DFT results

We ran r2SCAN+D3(BJ) on Zr<sub>3</sub>SeTe<sub>5</sub> (P3m1) (ε<sub>biax</sub> = -1.6% in the (0001) plane) and found that its atomic volume is 29 Å³/atom. We ran r2SCAN meta-GGA on TiTa<sub>2</sub>V<sub>3</sub>N<sub>6</sub> (P3m1) and found that its density is 9.407 g/cm3, its mean distance to the closest neighbouring atom is 2.113 angstrom, its cell parameter a is 2.839 angstrom, its lattice parameter c is 16.35 angstrom and its ⟨d⟩ from the V site to its 6 NNs is 2.092 angstrom. When BaPtN (P4<sub>2</sub>/mmc) is calculated with optB86b-vdW, the near-Fermi-level density of states (DOS, window half-width ≈ 0.2 eV) is 0.297 states/eV per atom. When Ga<sub>2</sub>Al<sub>3</sub>N<sub>3</sub>P<sub>2</sub> (R3m) (at 5 GPa) is calculated with HSE06 hybrid DFT, the calculated E<sub>gap</sub> is 0.0 eV. We ran HSE06 hybrid DFT on CaCrF<sub>6</sub> (R-3) (remark: doubtful) and found that its calculated E<sub>gap</sub> is 3.2 eV. We ran HSE06 hybrid DFT on rutile-type CaBr2 (P42/mnm) and found that its calculated E<sub>gap</sub> is 5.7 eV. We ran r2SCAN meta-GGA on MgCdHg<sub>2</sub>Te<sub>4</sub> (Cm) and found that its CBM effective mass is 0.04 m_0. We ran DFT (PBEsol) on CsSnSb (R3m) and found that its elastic stiffness c33 is 43.69 GPa, its elastic stiffness c44 is 14.94 GPa, its Poisson's ratio (Voigt–Reuss–Hill average) is 0.251, its polycrystalline longitudinal elastic wave velocity v<sub>l</sub> is 2.823 km s⁻¹, its S-wave velocity of the polycrystalline material is 1.628 km s⁻¹ and its Debye temperature from elastic wave velocities is 156.9 K. We ran HISS+SOC on GaAl4N2P3 (I-4m2) and found that its calculated E<sub>gap</sub> is 1.0 eV. When Si2N2O (Cmc21) (+1.6% biaxial strain in the (100) plane, other dimensions held) is calculated with OFR2, the strain energy is 5.274 meV/atom and the ⟨σ<sub>∥</sub>⟩ (tension positive) is 4.816 GPa. When MgHgS2 (R3m) is calculated with DFT (PBEsol) (remark: without LO-TO splitting), the highest Γ-point phonon frequency is 329 cm^-1. We ran GW (G₀W₀@r2SCAN) on Ag2Ga2SeSTe2 (C2) (-0.5% biaxial strain in the (001) plane) and found that its calculated E<sub>gap</sub> is 1.5 eV. When Cs<sub>2</sub>TeN<sub>2</sub> (R-3m) is calculated with AM05, the elastic stiffness c13 is 5.65 GPa, the elastic stiffness c33 is 28.89 GPa, the elastic stiffness c44 is 6.67 GPa, the Poisson's ratio (Voigt–Reuss–Hill average) is 0.267, the polycrystalline longitudinal elastic wave velocity v<sub>l</sub> is 2.272 km s⁻¹ and the S-wave velocity of the polycrystalline material is 1.282 km s⁻¹. We ran r2SCAN meta-GGA on CdGa<sub>4</sub>Bi<sub>4</sub>Te (R3m) (ε<sub>biax</sub> = +3% in the (11-20) plane) and found that its lowest Γ-point phonon frequency excluding acoustic modes (imaginary reported as negative) is 22.79 cm^-1. When TaNb<sub>3</sub>CN (Cm) is calculated with r2SCAN meta-GGA, the near-Fermi-level density of states (DOS, window half-width ≈ 0.2 eV) is 0.578 states/eV per atom, the ħω_p (directional average) is 4.555 eV and the direction-averaged ρλ is 10.91 10⁻¹⁶ Ω m². We ran HSE06+D3(BJ) on orthorhombic CuGeO<sub>3</sub> (Pmma) (uniaxial strain ε = -0.5% along [010]) (remark: not the ground state; without LO-TO splitting) and found that its highest Γ-point phonon frequency is 901 cm^-1. Measurements on unstrained CuGeO3 (orthorhombic, Pmma) find a highest zone-centre phonon of 880 cm⁻¹ (powder, 300 K, FT-Raman spectroscopy). We ran HSE06 hybrid DFT on MgAlGaO<sub>4</sub> (Imma) and found that its formation energy is -2.7 eV atom⁻¹. We ran rVV10 on Ag<sub>2</sub>N<sub>2</sub>C<sub>2</sub>SO (Pm) and found that its compression modulus is 17 GPa. When IrRu (Pmmn) is calculated with r2SCAN meta-GGA, the density is 17.57 g/cm3, the mean distance to the closest neighbouring atom is 2.668 angstrom, the cell parameter a is 2.694 angstrom, the b-axis lattice constant is 3.813 angstrom, the lattice parameter c is 5.394 angstrom and the ⟨d⟩ from the Ru site to its 12 NNs is 2.691 angstrom. We ran DFT (PBEsol) on RbCsAu4P2 (I-4m2) and found that its lowest Γ-point phonon frequency excluding acoustic modes (imaginary reported as negative) is 23.22 cm^-1. When moganite (SiO2) (C2/c) (+0.5% biaxial strain in the (010) plane) is calculated with r2SCAN+D3(BJ)-ATM, the lowest Γ-point phonon frequency excluding acoustic modes (imaginary reported as negative) is 66.07 cm^-1, the mean high-frequency relative permittivity is 2.399 and the mean long-wavelength refractive index is 1.549. Experiment gives unstrained SiO2 (amorphous) an electronic permittivity of 2.098 (extrapolated from visible refractive index, refractive index dispersion). Experiment gives unstrained SiO2 (quartz, P3121) a refractive index of 1.553 (at 589.3 nm, 293 K). We ran rVV10 on Sr<sub>2</sub>Mg<sub>3</sub>O<sub>5</sub> (Immm) and found that its atomic volume is 13 Å³/atom. We ran PET-OMat-S (machine-learned potential) on Pb<sub>3</sub>HgSe<sub>4</sub> (P4/mmm) and found that its lowest Γ-point phonon frequency excluding acoustic modes (imaginary reported as negative) is -31.89 cm^-1. When CoPdAg<sub>2</sub>In (P3m1) is calculated with DFT (PBEsol), the lowest Γ-point phonon frequency excluding acoustic modes (imaginary reported as negative) is 94.51 cm^-1. We ran HSE06 hybrid DFT on Sr<sub>2</sub>RuH<sub>6</sub> (Fm-3m) and found that its calculated E<sub>gap</sub> is 3.6 eV. When SrLa<sub>2</sub>ZrO<sub>6</sub> (R3) is calculated with DD-RSH-CAM, the calculated E<sub>gap</sub> is 7.0 eV. When La3Te2S (P-3m1) is calculated with HSE06 hybrid DFT, the formation energy is -2.0 eV atom⁻¹. When Sn7Ge3Pb2 (P3m1) is calculated with LAK, the near-Fermi-level density of states (DOS, window half-width ≈ 0.4 eV) is 0.105 states/eV per atom. We ran DFT (PBEsol) on Li<sub>2</sub>AlF<sub>5</sub> (P4/mmm) (remark: doubtful) and found that its directionally averaged hole effective mass (harmonic mean) is 2.699 m_0. When YScCu (I4mm) (fixed YScAg cell) is calculated with HSEsol, the net spin moment is 0.1 μB/atom. When Pt2Ni2AgIrAl6 (I4mm) is calculated with DFT-LDA, the near-Fermi-level density of states (DOS, window half-width ≈ 0.4 eV) is 0.338 states/eV per atom. When Y<sub>4</sub>AsS<sub>3</sub> (I4/mmm) (fixed Y<sub>4</sub>SbS<sub>3</sub> cell) is calculated with BEEF-vdW, the near-Fermi-level density of states (DOS, window half-width ≈ 0.2 eV) is 0.453 states/eV per atom.